Computed values

In experiments on Bi0.5Y0.5VO4 (alloy, I41/amd), the band gap is 2.7 eV (diffuse reflectance onset). YBiV2O8 (I-4) was studied in DFT-r2SCAN, where its computed smallest valence-to-conduction band separation at the same k-point equals 2.82 eV.